Computed values

| Formula | Space group | System | Theory | Result | experiment |
|---|---|---|---|---|---|
| FeS | P6<sub>3</sub>/mmc | - | HSE | elastic tensor component C<sub>44</sub> 99.80 GPa; VRH Poisson's ratio 0.247; isotropic aggregate V<sub>P</sub> 6.721 km/s; polycrystalline transverse sound velocity 3.897 km/s; Debye temperature from elastic constants 546.4 K | FeS (tetragonal anti-PbO type, P4/nmm): Debye temperature 257 K (single crystal, calorimetric, relaxation calorimetry) |
| Hg4AgCuAl2 | R-3m | - | PET-OMat-S (machine-learned potential) | mean atomic volume 20.3 Å³ per atom | - |
| LuOSi | R-3m | - | HSE | computed band gap 1.28 eV | - |
| Ca<sub>4</sub>Se<sub>3</sub> | R-3m | biaxially strained by +1% in the (11-20) plane | PET-OMAD-S (machine-learned potential) | mean atomic volume 28.5 Å³ per atom | - |